First-principles data

## Ga5InP4 (space group R3m, no. 160)
GFN1-xTB (tight binding) results
cell volume per atom: 24.4 Å³ per atom

## gallium arsenide (space group F-43m, no. 216), in the GaP lattice
DFT (PBE) results
remark: doubtful
ε(0): 13.9
experiment: unstrained GaAs (F-43m): static permittivity 12.35 (0 K, low-frequency capacitance)

## Pd5SiSn (space group R3m, no. 160), at p = 12 GPa
DFT (PBE) results
crystal density: 10.71 g/cm³
avg. NN distance rNN: 2.514 Å
smallest first-neighbour distance of silicon: 2.319 Å
largest Si–ligand distance in the first coordination shell: 2.771 Å
volumetric strain: -10.69 %

## InAl3N4 (space group Cm, no. 8)
DFT (PBEsol) results
cell volume per atom: 11.6 Å³ per atom

## Ru2TiSr3O9 (space group Cmmm, no. 65), +1.5% axial strain in the [100] direction
DFT (PBE) results
largest Ru–ligand distance in the first coordination shell: 1.998 Å
mean strain normal to the load axis: -0.450 %

## HfSnTe4 (space group I-4)
DFT (PBE) results
cell volume per atom: 41.1 Å³ per atom

## Al2GaInP4 (space group P-42m, no. 111)
DFT (PBEsol) results
cell volume per atom: 21.6 Å³ per atom

## AlInN2 (space group Cm, no. 8)
HSE06@PBE results
calculated band gap Eg: 2.28 eV
experiment: Al0.5In0.5N (alloy, wurtzite, P63mc): optical gap 2.56 eV (film, sputtered on sapphire, degenerate n-type 10^20-10^21 cm-3, Burstein-Moss shifted)

## Ga3P2As (space group P3m1, no. 156), +2.25% axial strain in the [0001] direction
DFT (r2SCAN) results
calculated lowest direct band-gap energy E_dir: 1.747 eV

## Pb2SSe (space group R-3m)
DFT (PBEsol) results
calculated band gap Eg: 0.18 eV
experiment: PbS0.5Se0.5 (alloy, Fm-3m): band gap 0.33 eV (300 K)

## TiWO5 (space group Amm2)
DFT (LDA) results
cell volume per atom: 12.7 Å³ per atom

## GaAl2N3 (space group Pm, no. 6)
DFT (PBEsol) results
calculated band gap Eg: 3.12 eV
experiment: GaAl2N3 (alloy, P63mc): band gap 4.87 eV (film, optical transmittance and reflectance)